{"formula": "cubic zirconium(III) nitride", "case": "-0.8% [110] uniaxial strain", "xc": "rev-vdW-DF2", "average volume per atom [Å3/atom]": 12.1, "observed": "unstrained ZrN (Fm-3m): volume = 11.99 Å³/atom (diffraction)"}
{"formula": "L12 Pt₃Sn", "xc": "r2SCAN meta-GGA", "average volume per atom [Å3/atom]": 16.4, "observed": "volume = 16.00 Å³/atom (diffraction)"}
{"formula": "Mo₃WS₈", "sg": "Imm2", "case": "+1% [100] uniaxial strain", "xc": "PBE+D3(BJ)", "average volume per atom [Å3/atom]": 17.4}
{"formula": "CaTiPd4P4", "sg": "C2/m", "xc": "r2SCAN meta-GGA", "average volume per atom [Å3/atom]": 15.9}
{"formula": "K₄Li₂AsP", "sg": "Amm2", "case": "(001) in-plane biaxial strain of +3%", "xc": "optB88-vdW", "average volume per atom [Å3/atom]": 30.5}
{"formula": "rutile GeO2", "sg": "P42/mnm", "case": "-1% biaxial strain in the (001) plane", "xc": "GGA-PBEsol", "average volume per atom [Å3/atom]": 9.3, "observed": "unstrained GeO2 (P42/mnm): volume = 9.23 Å³/atom (diffraction)"}
{"formula": "Sn₃S₂Se₄", "sg": "P3̄m1", "xc": "rev-vdW-DF2", "average volume per atom [Å3/atom]": 25.2}
{"formula": "Hg₂SSe", "sg": "Cm", "case": "(001) in-plane biaxial strain of +2.4%", "xc": "Stillinger-Weber (force field)", "average volume per atom [Å3/atom]": 27.2}
{"formula": "TiPtSi₂", "sg": "Pmn2₁", "xc": "rVV10", "average volume per atom [Å3/atom]": 14.8}
{"formula": "Ge2SSe", "sg": "R-3m", "xc": "DFT-LDA", "average volume per atom [Å3/atom]": 19.9}
{"formula": "rhombohedral Sb2Se3", "sg": "R-3m", "xc": "SevenNet-0+D3(BJ) (machine-learned potential)", "average volume per atom [Å3/atom]": 26.3, "observed": "Sb2Se3 (Pnma): volume = 26.92 Å³/atom (diffraction)"}
{"formula": "zinc-blende aluminum monophosphide", "sg": "F4̄3m", "xc": "GFN1-xTB (tight binding)", "average volume per atom [Å3/atom]": 21.5}